When Cu3Ag [I4/mmm] (on the lattice of Pd3Ag) is calculated with PBEsol, the ρ_0 × λ (∥ c) is 7.789 10⁻¹⁶ Ω m².

We ran LDA on InHBrI [#160] (remark: without LO-TO splitting) and found that its highest optical phonon frequency at Γ is 755 cm^-1.

When In3Ga2P2Sb3 [R3m] (+1% uniaxial strain along [0001]) is calculated with HSE06, the energy relative to the unstrained structure is 0.892 meV atom⁻¹ and the axial stress under uniaxial loading (tensile positive) is 0.991 GPa.

Experimentally, unstrained CdSe (zincblende, F-43m) has a zone-centre TO phonon of 169 cm⁻¹ (300 K). We ran B3PW91 on sphalerite-type CdSe (biaxially strained by -3% in the (110) plane) (remark: without LO-TO splitting) and found that its highest optical phonon frequency at Γ is 172 cm^-1.

We ran r²SCAN on LaLu3S4F4 [#44] and found that its ε_s is 26.6.

When In2GaP3 [#156] is calculated with r²SCAN (remark: without LO-TO splitting), the highest optical phonon frequency at Γ is 373 cm^-1.

When Mn4Rh4BiSb3 [P-43m] is calculated with SevenNet-l3i5 (machine-learned potential), the formation enthalpy is -0.24 eV per atom.

We ran r²SCAN on In6P3AsSb2 [#156] and found that its formation enthalpy is -0.28 eV per atom.

We ran PBEsol on ZrHfN2 [Pmmn] and found that its density of states N(E) averaged over approximately E_F ± 0.2 eV is 0.307 states/eV per atom, its shear modulus (VRH average) is 168.2 GPa, its Young's modulus (Voigt–Reuss–Hill average) is 419.3 GPa, its Poisson's ratio from the Hill-averaged bulk and shear moduli is 0.247, its polycrystalline longitudinal sound velocity is 6.852 km/s and its aggregate shear-wave velocity V_S is 3.974 km/s.

When Ga2Al2BP5 [#160] (cell parameters taken from Ga2Al2BAs5) is calculated with r²SCAN (remark: without LO-TO splitting), the highest optical phonon frequency at Γ is 664 cm^-1.

We ran LDA on SnCl3Br [#31] (P = 3 GPa) and found that its V/N is 24.8 Å³ per atom.

When GaCu3 [#221] is calculated with HSE06, the lowest Γ-point phonon frequency excluding acoustic modes (imaginary reported as negative) is 148.4 cm^-1.

When BaGd2O3 [#12] is calculated with SevenNet-0 (machine-learned potential), the bulk modulus is 91 GPa.

When InGaSTe [Pmn21] is calculated with PBEsol (remark: doubtful), the lattice constant b is 4.835 Å.

When rock-salt LaP is calculated with HSE06, the calculated E_g is 0.17 eV.

When ZnY2GeO6 [#148] is calculated with HSE06, the formation enthalpy is -2.64 eV per atom.

When PdIn [Pm-3m] (+1.6% uniaxial strain along [110]) is calculated with r²SCAN, the lowest Γ-point phonon frequency excluding acoustic modes (imaginary reported as negative) is 130.8 cm^-1.

We ran SCAN+rVV10 on BaAu2InSn [I-4m2] and found that its V/N is 25.3 Å³ per atom.

When V6PdSi [#200] is calculated with r²SCAN, the density of states N(E) averaged over approximately E_F ± 0.2 eV is 1.598 states/eV per atom, the shear modulus (VRH average) is 82.25 GPa, the Young's modulus (Voigt–Reuss–Hill average) is 218.2 GPa, the elastic stiffness constant C11 is 350.1 GPa, the elastic stiffness constant C12 is 139.9 GPa and the elastic stiffness constant C44 is 69.77 GPa.

When SrCa2Ag2Zn [#12] is calculated with HSE12, the density of states N(E) averaged over approximately E_F ± 0.4 eV is 0.623 states/eV per atom and the alloy formation enthalpy from the Cmmm parent compounds Ca3Ag2Zn and Sr3Ag2Zn is 13.01 meV atom⁻¹.

We ran HSE06 on B19 MoRh [Pmma] (+1.2% uniaxial strain along [010]) (remark: without LO-TO splitting) and found that its highest optical phonon frequency at Γ is 225 cm^-1.

When BaWSe4 [I41/amd] (-2% biaxial strain in the (001) plane) is calculated with r²SCAN, the cell length a is 10.12 Å, the cell length c is 8.312 Å, the D_calc is 4.976 g/cm^3, the average nearest-neighbour interatomic distance is 2.470 Å, the shortest Ba–X distance (X in the first shell) is 3.281 Å and the longest center-to-vertex distance in the Ba coordination polyhedron is 3.341 Å.

We ran r²SCAN on Y2Sc3In2N7 [#160] (biaxially strained by -3% in the (0001) plane) and found that its V/N is 12.1 Å³ per atom.

We ran HSE06+D3(BJ) on ReMo2S3Se2Te [#8] and found that its V/N is 18.2 Å³ per atom.

In the lab, HBr (Cmc21) at ambient pressure shows a volume of 23.36 Å³/atom (diffraction). When HBr phase III (P = 1.5 GPa) is calculated with rVV10, the V/N is 19.0 Å³ per atom.

In the lab, Ba2BiTaO6 (R-3) shows a band gap of 3.2 eV (film, 40 nm, optical absorption). When monoclinic Ba2BiTaO6 is calculated with M05, the calculated E_g is 4.49 eV.

We ran r²SCAN on Ca4Sn2TeSe5 [#12] and found that its effective mass of electrons is 0.27 m₀.

When Sc2FeRuIn2 [#38] is calculated with HSE06, the calculated E_g is 0.71 eV.

When Kr [#223] (P = 6 GPa) is calculated with r2SCAN+D3(BJ), the V/N is 30.9 Å³ per atom.

When TaRuCu [#107] is calculated with PET-MAD-S 1.6 (machine-learned potential), the V/N is 14.5 Å³ per atom.

When TiCuZnGe [Pmmm] is calculated with r²SCAN, the lowest Γ-point phonon frequency excluding acoustic modes (imaginary reported as negative) is 125.1 cm^-1.

When Zr2NiZn [#123] is calculated with HSE06, the V/N is 17.3 Å³ per atom.